Computed values

Calculations on rhombohedral CuCdO$_{2}$ (R3m) (+0.5% uniaxial strain along [0001]) with PBE yield a volume of 14.2 Å³/atom.

Calculations on rhombohedral aluminium selenide (R3) (+1.5% biaxial strain in the (0001) plane) with GLLB-SC yield an electron effective mass of 0.22 m_e.

With PBEsol, we obtain for rhombohedral Al$_{2}$Cu$_{3}$Co$_{2}$ (R3m) (+0.5% biaxial strain in the (0001) plane) a lattice constant a of 2.623 Å, a lattice constant c of 42.55 Å, a density of 7.124 g/cm³, a mean distance to the nearest neighbour of 2.504 Å, a shortest distance from Co to its first shell of neighbours of 2.426 Å and a longest distance from Co to its first shell of neighbours of 2.623 Å.

Calculations on cubic ZrCoPr$_{2}$O$_{6}$ (Fm$\bar{3}$m) with MACE-MPA-0 (machine-learned potential) yield a lowest optical phonon at the zone centre (negative if imaginary) of -265.1 cm⁻¹.

With PBEsol, we obtain for rhombohedral Al$_{4}$NiPt$_{3}$ (R3) (+1.2% biaxial strain in the (0001) plane) a strain normal to the (0001) plane of -1.067 %.

With rigid-ion Morse (force field), we obtain for MgO (Fm-3m) (-1.5% biaxial strain in the (111) plane) an energy relative to the unstrained cell of 4.788 meV/atom and a mean in-plane stress, positive in tension of -5.501 GPa.

With WC, we obtain for CuAl2-type chromium diantimonide (spins alternating (100) planes) (remark: doubtful: it includes the strain energy of another functional's geometry) an energy relative to the ferromagnetic start of 56.57 meV per Cr atom.

Calculations on orthorhombic chromium sulfur bromide (Pmmn) (spins alternating (010) planes) with PBEsol yield a largest spin moment on one atom of 2.646 μB. Measurements on CrSBr (Pmmn) find an ordered moment of 3.09 μB (for Cr, at 1.8 K, by neutron diffraction, on a powder).

With EAM (force field), we obtain for rhombohedral ordered W$_{0.8}$Mo$_{0.2}$ (R$\bar{3}$m) (+2% biaxial strain in the (0001) plane) an energy relative to the unstrained cell of 20.70 meV/atom and a mean in-plane stress, positive in tension of 10.25 GPa.

With PBE+D3(BJ), we obtain for orthorhombic WCu$_{2}$S$_{2}$Se$_{2}$ (Fmm2) (at 2 GPa) a lattice constant a of 7.570 Å, a lattice constant b of 7.731 Å, a lattice constant c of 9.771 Å, a density of 6.191 g/cm³, a mean distance to the nearest neighbour of 2.291 Å and a shortest distance from Se to its first shell of neighbours of 2.369 Å.

With r²SCAN, we obtain for ZrBeSi (P63/mmc) a volume of 14.5 Å³/atom.

Calculations on NiCo5Pd2 (P3m1) (-1.5% biaxial strain in the (0001) plane) with LDA yield a lattice constant a of 2.496 Å, a lattice constant c of 16.35 Å, a density of 10.66 g/cm³, a mean distance to the nearest neighbour of 2.417 Å, a shortest distance from Co to its first shell of neighbours of 2.381 Å and a longest distance from Co to its first shell of neighbours of 2.594 Å.